DFT results

With LAK, we obtain for monoclinic ordered CdSe0.25Te0.75 [Pm] (remark: doubtful: it includes the strain energy of another functional's geometry) an energy per atom referenced to the Cm-ordered phase with 42% unlike pairs of -1.852 meV atom⁻¹.
With B3PW91, we obtain for tetragonal BaC2 [I4/mmm] a computed band gap of 3.15 eV.
Calculations on orthorhombic AuPdSn8 [C222] with DFT-LDA (remark: doubtful) yield a density of electronic states g(E) within roughly 0.2 eV on either side of the Fermi level of 0.422 states/eV per atom.
Calculations on tetragonal As2EuNi2 [I4/mmm] with r2SCAN meta-GGA yield a computed band gap of 0.00 eV.
Calculations on trigonal AsClHgTl [P3m1] (2 GPa) with rev-vdW-DF2 (remark: doubtful) yield a density of electronic states g(E) within roughly 0.2 eV on either side of the Fermi level of 0.198 states/eV per atom and a Fermi-surface average of v_F of 8.315 10⁵ m/s.
Calculations on orthorhombic Ag5NiSn2 [Pmm2] (-2% strain applied along the [100] axis) with PET-OMat-S (machine-learned potential) yield an energy difference ΔE with respect to the unstrained lattice of 1.507 meV atom⁻¹ and an applied uniaxial stress (σ > 0 for tension) of -1.353 GPa.
With rev-vdW-DF2, we obtain for tetragonal LiO2Sb [P4mm] (-1.6% strain applied along the [110] axis) a lattice constant a of 3.760 Å, a unit-cell edge length c of 4.158 Å, a ρ of 4.541 g cm⁻³, an average nearest-neighbor distance of 1.987 Å, a smallest first-neighbour distance of antimony of 2.098 Å and a maximum first-shell Sb–neighbour separation r_max of 2.098 Å.
With DFT-LDA, we obtain for monoclinic AlGaIn2Sb4 [Pm] (remark: doubtful: it includes the strain energy of another functional's geometry) an E_form of -0.13 eV/atom.
With GGA-PBEsol, we obtain for rhombohedral Ge9Si5 [R3m] (-1.6% (0001) biaxial strain) a computed band gap of 0.23 eV.
Calculations on wurtzite zinc(II) sulfide [P6_3mc] with GGA-PBE yield a harmonic mean of the directional hole effective masses of 0.445 m_0. As measured, ZnS (P63mc) has a hole mass of 0.49 m_e (in the basal plane, top).
Calculations on trigonal AlCo2Cu [P3m1] with RPBE yield a net magnetization of 0.75 μ_B/atom.
Calculations on huntite-type B4Fe3LaO12 (+1.5% (0001) biaxial strain) with r2SCAN meta-GGA (remark: not the ground state) yield a maximum local spin moment of 4.189 μ_B, an energy difference ΔE with respect to the unstrained lattice of 5.061 meV atom⁻¹ and a ⟨σ_∥⟩ (tension positive) of 5.498 GPa.